monoclinic zinc mercury cadmium telluride (Zn3HgCd4Te8) (#5) by DFT (PBEsol) -> average distance between Zn and its 4 nearest neighbours 2.641 Å, average distance between Hg and its 4 nearest neighbours 2.797 Å
orthorhombic lead chromate (PbCrO4) (#65) by DFT (PBEsol) -> atomic volume 11.7 Å³/atom [lab value: PbCrO4 (P21/c): volume 14.67 Å³/atom (diffraction)]
trigonal PtSeTe (#156), Rh-for-Pt substitution, site fraction 1/9 by PBE+D3(BJ) -> average DOS within approximately ±0.4 eV of the Fermi level 0.300 states/eV per atom
cubic MnPd2Li intermetallic (#225), neutral missing Pd atom, 32 atoms/cell by DFT (PBEsol) -> average outward displacement of the defect's nearest neighbors -0.077 Å, maximum displacement of a host atom from its unrelaxed position 0.096 Å